GGA-PBEsol run on Sr2Pd4BiAsP2 (Amm2) finished: V/N = 19.8 Å³ per atom
PBE+D4 run on GaAl3N4 (P3m1), (11-20) surface, 7.8 Å film finished: theoretical bandgap = 2.48 eV; vs experimental value: Al0.75Ga0.25N (alloy, wurtzite, P63mc): band gap 5.25 eV (film, 300 K, deep-UV photoluminescence)